First-principles data

formula & space group & system & method & remark & result & expt. \\
\hline
GeN$_8$Si$_5$ & Pm, No. 6 & -2% (001) biaxial strain & GFN1-xTB (tight binding) & - & strain energy 9.487 meV atom⁻¹; direction-averaged in-plane stress σ$_{ip}$ (positive for tension) -6.670 GPa & - \\
B3 BeTe & - & - & PBE0@PBE & - & calculated energy gap 3.3 eV & band gap 2.7 eV (zincblende) \\
CdMg3S2Se2 & Cmm2 & - & r2SCAN+D3(BJ) & - & ΔH$_f$ -1.4 eV per atom & - \\
chalcopyrite CuGaSe$_2$ & - & - & HSE & - & calculated lowest direct bandgap 1.148 eV & band gap 1.68 eV (bulk) \\
GaAl3P2As2 & Pm & +2.4% uniaxial strain along [001], other dimensions held & GGA-PBEsol & without LO-TO splitting & highest-frequency Γ mode without LO–TO splitting 400 cm^-1 & - \\
Fe3CoNi & Fmm2 & -3.6% biaxial strain in the (100) plane, other dimensions held & GGA-PBEsol & - & net magnetic moment μ 1.8 Bohr magnetons per atom & - \\
K$_5$LiSe$_3$ & P-62m, No. 189 & - & PBE+D3(BJ) & doubtful & hole eff. mass (directional harmonic avg.) 2.662 mₑ & - \\
NbO$_4$Y & P2/c, No. 13 & - & SevenNet-l3i5 (machine-learned potential) & - & volume 13 Å^3/atom & NbO4Y (C2/c): volume 12.36 Å³/atom (diffraction) \\